tetragonal GdPd2Si2 [I4/mmm, No. 139] (-4.5% strain along [001], no Poisson relaxation) was studied in r2SCAN meta-GGA, where its DOS near EF (about ±0.2 eV) equals 0.408 states/eV per atom, its electron spin polarization in an energy window around EF equals -8.47 %, its highest spin magnetic moment among all atomic sites equals 6.817 μ_B, its strain energy equals 26.80 meV per atom and its stress along the uniaxial loading direction (positive for tension) equals -11.49 GPa.

Within MS-PBEl, Cd3HgTe4 [Pm-3m] is found to have a DOS near EF (about ±0.2 eV) of 0.429 states/eV per atom.

Within optPBE-vdW, monoclinic RuNi2Cu3 [Pm, No. 6] is found to have a DOS near EF (about ±0.2 eV) of 1.029 states/eV per atom.

Sc5As4Se [I4/m] was studied in DFT (PBEsol), where its DOS near EF (about ±0.2 eV) equals 0.213 states/eV per atom.

Within MS-PBEl, Ta3WS6 [R3] (+2.4% uniaxial strain along [11-20], other dimensions held) is found to have a DOS near EF (about ±0.2 eV) of 0.536 states/eV per atom.

Within HSE12s, VCo2Si [Fm-3m] is found to have a DOS near EF (about ±0.2 eV) of 0.297 states/eV per atom, an electron spin polarization in an energy window around EF of 90.42 % and a highest spin magnetic moment among all atomic sites of 1.537 μ_B.

MnPd2In [I4/mmm] was studied in DFT-LDA, where its DOS near EF (about ±0.2 eV) equals 0.404 states/eV per atom, its average Fermi velocity equals 4.638 10⁵ m/s, its electron spin polarization in an energy window around EF equals -24.30 %, its highest spin magnetic moment among all atomic sites equals 3.515 μ_B, its MCA energy (positive for easy-axis anisotropy) equals -0.215 meV per atom and its magnetocrystalline anisotropy energy density (positive for an easy axis) equals -2.300 MJ/m³. As measured, MnPd2In (cubic, Fm-3m) has an ordered moment of 4.3 μB (for Mn, 4.2 K).

tetragonal SrRh4P3 [P4/mmm, No. 123] (strained +3.6% in shear between [110] and [001]) was studied in DFT (PBEsol), where its DOS near EF (about ±0.2 eV) equals 0.350 states/eV per atom, its strain energy equals 3.279 meV per atom and its shearing stress equals 1.821 GPa.

Within r2SCAN meta-GGA, monoclinic NiCu9 [Cm, No. 8] (-2% strain applied along the [001] axis) is found to have a DOS near EF (about ±0.2 eV) of 0.359 states/eV per atom, a strain energy of 1.828 meV per atom and a stress along the uniaxial loading direction (positive for tension) of -2.454 GPa.

orthorhombic WMo2Pt [Amm2, No. 38] was studied in r2SCAN meta-GGA, where its DOS near EF (about ±0.2 eV) equals 0.767 states/eV per atom.

Within HSE06 hybrid DFT, V2MoAl [P42/mmc] (-1.5% uniaxial strain along [110]) is found to have a DOS near EF (about ±0.2 eV) of 0.739 states/eV per atom.

Within r2SCAN+D3(BJ), trigonal Zr3Se2Te4 [P-3m1, No. 164] ((0001) in-plane biaxial strain of -1.5%) is found to have a DOS near EF (about ±0.2 eV) of 0.256 states/eV per atom, a strain energy of 4.099 meV per atom and an average in-plane stress (tensile positive) of -1.420 GPa.

Within r2SCAN meta-GGA, cubic UCo4Sn [F-43m, No. 216] is found to have a DOS near EF (about ±0.2 eV) of 1.081 states/eV per atom.

Within SG4, rhombohedral Ti3TaC2N2 [R-3m, No. 166] ((10-10) in-plane biaxial strain of +1.5%) is found to have a DOS near EF (about ±0.2 eV) of 0.355 states/eV per atom.

Within DFT-LDA, tetragonal LiCo2SbSe4 [I-42m, No. 121] is found to have a DOS near EF (about ±0.2 eV) of 0.869 states/eV per atom.

tetragonal Ga2Mg5Bi [I4/mmm, No. 139] ((001) in-plane biaxial strain of -0.8%) was studied in DFT-LDA, where its DOS near EF (about ±0.2 eV) equals 0.404 states/eV per atom.

Within r2SCAN+D3(BJ), trigonal Zr2VS2Se4 [P3m1, No. 156] is found to have a DOS near EF (about ±0.2 eV) of 0.251 states/eV per atom, an electron spin polarization in an energy window around EF of 73.84 % and a highest spin magnetic moment among all atomic sites of 1.456 μ_B.

Within r2SCAN meta-GGA, cubic CaCu [Pm-3m, No. 221] is found to have a DOS near EF (about ±0.2 eV) of 0.720 states/eV per atom, an average Fermi velocity of 6.386 10⁵ m/s, a polycrystalline shear modulus in the Voigt-Reuss-Hill approximation of 20.26 GPa, a Young's modulus (Voigt–Reuss–Hill average) of 52.29 GPa, a single-crystal elastic constant C11 of 66.34 GPa and a single-crystal elastic constant C12 of 29.26 GPa.

Within r2SCAN meta-GGA, tetragonal Ta3PdAu2 [P4/mmm, No. 123] is found to have a DOS near EF (about ±0.2 eV) of 0.614 states/eV per atom.

Within OFR2, tetragonal Mg2Sc2Ti [I4/mmm, No. 139] is found to have a DOS near EF (about ±0.2 eV) of 0.769 states/eV per atom.

Within PBEsol+SOC, Cu2Sb-type manganese aluminum germanide [P4/nmm, No. 129] ((001) in-plane biaxial strain of -2.25%) is found to have a DOS near EF (about ±0.2 eV) of 0.501 states/eV per atom, a highest spin magnetic moment among all atomic sites of 1.900 μ_B and a largest orbital moment magnitude on any atom of 0.020 μ_B. As measured, unstrained MnAlGe (P4/nmm) has an ordered moment of 1.4 μB (powder, for Mn, neutron diffraction).

Within r2SCAN meta-GGA, AlW4Mo5 [P4/mmm] (remark: doubtful) is found to have a DOS near EF (about ±0.2 eV) of 0.669 states/eV per atom.

orthorhombic MgCdCo2O4 [Cmmm, No. 65] was studied in EV93, where its DOS near EF (about ±0.2 eV) equals 0.815 states/eV per atom, its electron spin polarization in an energy window around EF equals -72.90 % and its highest spin magnetic moment among all atomic sites equals 2.592 μ_B.

trigonal CMn2 [P-3m1, No. 164] was studied in r2SCAN+rVV10, where its DOS near EF (about ±0.2 eV) equals 0.595 states/eV per atom, its average Fermi velocity equals 3.596 10⁵ m/s, its electron spin polarization in an energy window around EF equals -26.87 % and its highest spin magnetic moment among all atomic sites equals 2.740 μ_B.